How well do first-principles methods describe LuCu2 (Imma)?

Band gap
- calculated, PBE: 0.00 eV
- calculated, r2SCAN: 0.00 eV
- experiment: 0 eV (a metal, no gap)